orthorhombic SiGe (space group Pmma) by optB88-vdW -> calculated band gap 0.36 eV [expt.: Si0.5Ge0.5 (alloy, amorphous): optical gap = 1.43 eV (film, hydrogenated a-Si,Ge:H, about 50 at.% Ge, magnetron sputtered, Tauc plot)]
tetragonal GeSnBr₄ (space group P4/nmm) by DFT (LDA) (remark: doubtful: it includes the strain energy of another functional's geometry) -> formation energy -0.73 eV/atom
tetragonal Al₂PAs (space group P4̄m2) by DFT-PBEsol -> calculated band gap 1.12 eV
tetragonal CuMnSb (space group I4̄m2), +1% biaxial strain in the (100) plane by MACE-MPA-0 (machine-learned potential) -> energy relative to the unstrained cell 1.070 meV/atom, mean in-plane stress, positive in tension 0.893 GPa
rhombohedral Si₅C₃Ge₂ (space group R3m), -1% biaxial strain in the (0001) plane by DFT-PBEsol -> lattice constant a 3.210 Å, lattice constant c 44.72 Å, density 4.017 g/cm³, mean distance to the nearest neighbour 1.987 Å, shortest distance from Ge to its first shell of neighbours 2.304 Å, longest distance from Ge to its first shell of neighbours 2.403 Å
tetragonal ZrCuSi₂ (space group P4/nmm) by DFT-PBEsol -> density 5.785 g/cm³, mean distance to the nearest neighbour 2.529 Å, lattice constant a 3.679 Å, lattice constant c 8.946 Å, mean distance from the Si site to its first shell of neighbours 2.598 Å
double perovskite Ba₂YNbO₆ by RPBE -> volume 15.8 Å³/atom [expt.: volume = 14.99 Å³/atom (diffraction)]
Pd2CuBi (space group P-6m2) by optB88-vdW -> calculated band gap 0.00 eV
calcite-type GaBO₃ (space group R3̄c) by DFT-HSE06 -> calculated smallest direct gap 6.226 eV
rhombohedral Sc₄C₃ (space group R3̄m) by PET-MAD-S 1.6 (machine-learned potential) (remark: without LO-TO splitting) -> highest zone-center phonon 613 cm-1
α-Zr by DFT-PBEsol (remark: without LO-TO splitting) -> highest zone-center phonon 159 cm-1
trigonal Sn₄SiSe₁₀ (space group P3̄m1) by PBE+D3(BJ) -> density 5.831 g/cm³, mean distance to the nearest neighbour 2.678 Å, lattice constant a 3.761 Å, lattice constant c 30.05 Å, mean distance from the Si site to its 6 nearest neighbours 2.565 Å